DFT results

CsIO3 [R3m], on the lattice of RbIO3 by r2SCAN (remark: doubtful: two programs disagree under PBEsol) -> calculated E_gap 3.03 eV [experiment: unstrained CsIO3 (R3m): band gap 4.2 eV (powder)]
orthorhombic TiSiO4 [Cmmm, orthorhombic], at 10 GPa by PBE0 -> calculated E_gap 3.46 eV
SrAlGaSe4 [Ama2], on the lattice of BaAlGaSe4 by HSE06 -> calculated E_gap 3.44 eV
Ba3TiSn2O9 [P-3m1] by HSE06 -> calculated E_gap 4.43 eV
cubic AuRb3O [Pm-3m, cubic], on the lattice of K3AuO by r2SCAN (remark: doubtful: the gap is so narrow that the bands may be crossed or inverted) -> calculated E_gap 0.03 eV
monoclinic LiBO2 [Cc, monoclinic] by MGGAC -> calculated E_gap 6.17 eV [experiment: LiBO2 (P21/c): optical gap 7.56 eV (vacuum-UV transmission cutoff)]
ScIn2N3 [P-3m1], -1% biaxial strain in the (0001) plane by QSGW -> calculated E_gap 2.47 eV
monoclinic Pt2TaSeS4Te [Cm, monoclinic] by LDA -> calculated E_gap 0.00 eV
Nb3WAl2 [P4/mmm] by PBEsol -> calculated E_gap 0.00 eV
rhombohedral ScCsS2 [R-3m, rhombohedral] by HSE06 -> calculated E_gap 2.62 eV
AgAl4 [R-3m], +2% uniaxial strain along [11-20], other dimensions held by HSEsol -> calculated E_gap 0.00 eV
hexagonal NiBaO3 [P63mc, hexagonal], -1.5% uniaxial strain along [11-20] by HISS -> calculated E_gap 3.63 eV
trigonal ZnSrO2 [P3121, trigonal], on the lattice of BaZnO2 by HISS -> calculated E_gap 4.27 eV [experiment: ZnSrO2 (Pnma): band gap 3.95 eV (nanostructure, optical absorption edge)]
orthorhombic Sc3AsS2 [Immm, orthorhombic] by HSE06 -> calculated E_gap 0.00 eV
trigonal VBrCl [P3m1, trigonal] by rVV10 (remark: not the ground state) -> calculated E_gap 1.25 eV
orthorhombic VYO4 [Cmcm, orthorhombic] by r2SCAN -> calculated E_gap 3.70 eV [experiment: VYO4 (I41/amd): band gap 3.8 eV]
cubic Ba2SiGeO6 [Fm-3m, cubic] by PBEsol -> calculated E_gap 0.28 eV
hexagonal HfVS4 [P-6m2, hexagonal], on the lattice of WHfS4 by HSE06+D3(BJ) -> calculated E_gap 0.00 eV
lonsdaleite Ge by M06 -> calculated E_gap 0.86 eV
NaAuF6 [R-3] by BEEF-vdW -> calculated E_gap 1.91 eV
MgAu2SnTe4 [I-4] by HSE06 -> calculated E_gap 0.24 eV
PdAuIn2 [P-3m1], -1.5% biaxial strain in the (0001) plane by PBEsol -> calculated E_gap 0.00 eV
HfTiSn2S4Se4 [P1] by vdW-DF3-opt2 -> calculated E_gap 0.00 eV
tetragonal Mg4CdSeTe4 [I4/mmm, tetragonal], at 4 GPa by PBEsol0 -> calculated E_gap 1.39 eV
tetragonal PbSi3 [P-4m2, tetragonal], on the lattice of SnSi3 by SCAN -> calculated E_gap 0.00 eV
anti-K2NiF4-type Ca4Sb2O by PBEsol -> calculated E_gap 0.81 eV
tetragonal CdGeN2 [I-42d, tetragonal], -0.8% biaxial strain in the (001) plane by HSE06 -> calculated E_gap 2.09 eV
trigonal Mg2Au2Sr3P4 [P-3m1, trigonal], on the lattice of Sr3Ag2Mg2P4 by r²SCAN+SOC -> calculated E_gap 0.00 eV
rhombohedral ordered GeTe0.25Se0.75 [R3m, rhombohedral] by LDA (remark: doubtful: the gap is so narrow that the bands may be crossed or inverted) -> calculated E_gap 0.03 eV
rhombohedral InB3N3P [R3m, rhombohedral] by r2SCAN -> calculated E_gap 0.50 eV
CoNiAs [P-62m] by HSE12s -> calculated E_gap 0.00 eV
tetragonal SnAlAgTe4 [I-4, tetragonal] by r2SCAN -> calculated E_gap 0.91 eV